DFT-LDA predicts that rhombohedral SrBaNBr in R-3m has a calculated Eg^dir of 1.437 eV. WC predicts that rhombohedral Ca2Co3Au in R-3m has a density of states N(E) averaged over approximately EF ± 0.2 eV of 0.823 states/eV per atom, an electron spin polarization in an energy window around EF of -59.78 % and a largest atomic spin magnetic moment of 1.456 μ_B. PET-OMAD-S (machine-learned potential) predicts that rhombohedral aluminum carbide (+0.75% (11-20) biaxial strain) has a V/N of 11.6 Å3/atom. When unstrained Al4C3 (R-3m) is measured, the volume is 11.42 Å³/atom (diffraction). r²SCAN predicts that Li2ThGeSe2S2 in P2/m has an electron band mass of 0.70 m_0. HSE gives orthorhombic MgZnO2 in Pmmn (+3% biaxial (100) strain at constant perpendicular cell length) a calculated Eg^dir of 4.157 eV. Experimentally, MgZnO2 (alloy, P63mc) has a band gap of 4.5 eV (film). r²SCAN predicts that HfSi in Cmcm has a bulk modulus B0 of 163 GPa. BEEF-vdW gives Ti3Ru3IrRh2Al3 in Imm2 a calculated energy gap of 0.00 eV. GAM gives tetragonal CuGa3As2Te2 in P-4m2 (+1% (110) biaxial strain) a strain energy per atom of 1.075 meV/atom and a mean in-plane stress σ∥ (positive = tensile) of 0.707 GPa. PBEsol+DMFT predicts that tetragonal Ni2Al in I4/mmm (lattice fixed to that of Pt2Al) has a largest paramagnetic-state d-shell local moment at long times of 0.155 μ_B, a largest instantaneous d-electron local moment of 1.016 μ_B and a quasiparticle mass renormalisation of 1.785. DFT-LDA gives rhombohedral ScInN2 in R3m a formation energy from the elements of -1.27 eV per atom. SCAN+rVV10 gives rhombohedral Ca2CdWO6 in R3 a formation energy from the elements of -2.67 eV per atom. GGA-PBEsol gives Mg2Zn3Te5 in Imm2 (remark: without LO-TO splitting) a highest phonon wavenumber at q = 0 (without LO–TO splitting) of 269 1/cm. HSE gives tetragonal Fe2PdPt in I-4m2 a calculated energy gap of 0.00 eV. PET-MAD-S 1.6 (machine-learned potential) gives pyrite-type tin dioxide (+1% strain along the [111] axis, no transverse cell relaxation) (remark: without LO-TO splitting) a highest phonon wavenumber at q = 0 (without LO–TO splitting) of 653 1/cm. Measurements on unstrained SnO2 (rutile, P42/mnm) find a highest zone-centre phonon of 779.2 cm⁻¹ (powder, Raman). r²SCAN predicts that orthorhombic InTlAl3Sb5 in Imm2 has a calculated Eg^dir of 0.601 eV. vdW-DF2 gives rhombohedral CIN in R3m (at 3 gigapascals) a calculated energy gap of 3.76 eV. HSE gives trigonal BaSrCu2As2 in P-3m1 (lattice fixed to that of BaSrPt2As2) a calculated energy gap of 0.00 eV. HSE predicts that rhombohedral MgCd4S2Se3 in R3m (-3% [0001] uniaxial strain) has a calculated Eg^dir of 1.895 eV, a strain energy per atom of 5.046 meV/atom and a tension-positive uniaxial stress of -1.948 GPa. r2SCAN+rVV10 predicts that monoclinic SnTi2S5Se in Cm has a V/N of 21.4 Å3/atom. PET-OMat-S (machine-learned potential) gives tetragonal CaZrPd2 in P4/mmm a V/N of 21.0 Å3/atom. r²SCAN predicts that rhombohedral Na2SrPbCl6 in R3 has a V/N of 28.6 Å3/atom. evGW@r2SCAN gives Sn2GeSi in P-4m2 (-1.5% biaxial strain in the (001) plane) (remark: doubtful) a calculated Eg^dir of 0.801 eV. GGA-PBEsol gives trigonal SnGeSi4 in P3m1 (at 1 gigapascals) a minimum optical phonon frequency ω_min at the Γ point (imaginary modes negative) of 55.96 1/cm, a Tr(κL)/3 at 300 K of 39.23 W/(m·K), a κL (⊥ c, 300 K) of 44.60 W/(m·K), a c-axis lattice thermal conductivity at 300 K of 28.50 W/(m·K) and an average lattice thermal conductivity of the isotopically pure crystal at 300 K of 44.93 W/(m·K). LMBJ gives orthorhombic SrCaHf2O6 in Pmc2_1 an electron band mass of 0.89 m_0. r2SCAN+rVV10 predicts that tetragonal ScTiPd4Al2 in P4/mmm has a calculated energy gap of 0.00 eV. SevenNet-0 (machine-learned potential) gives trigonal CsNaHgF6 in P312 (remark: doubtful: the cell is unstable against strain in DFT) a C44 of 8.60 GPa, a VRH Poisson's ratio of 0.326, a longitudinal sound speed in the polycrystalline material of 2.466 km s⁻¹, a transverse elastic wave velocity in the polycrystal of 1.254 km s⁻¹ and an elastic Debye temperature θD of 148.7 K. GGA-PBEsol predicts that tetragonal PtCu6Zn in P4/mmm has a V/N of 12.1 Å3/atom. PBEsol+D3(BJ) gives monoclinic Sn4SiGe3 in Cm (+0.5% [001] uniaxial strain) a V/N of 27.9 Å3/atom. AM05 predicts that Mn2GeSe4 in Cmmm (remark: not the ground state) has a total magnetic moment per atom of 0.00 μB/atom. HISS predicts that monoclinic InGaSe2I2 in Cm (-1.5% (010) biaxial strain) has a calculated energy gap of 2.37 eV. GGA-PBEsol predicts that tetragonal ScPtCo2 in P4/mmm (at 10 gigapascals) (remark: doubtful: it relaxed to a cell whose proportions differ from the given one's by over 8%) has a total magnetic moment per atom of 0.63 μB/atom. r2SCAN+D3(BJ) predicts that TiSnSe4 in C2/m (+1.2% biaxial strain in the (100) plane) has a V/N of 24.4 Å3/atom.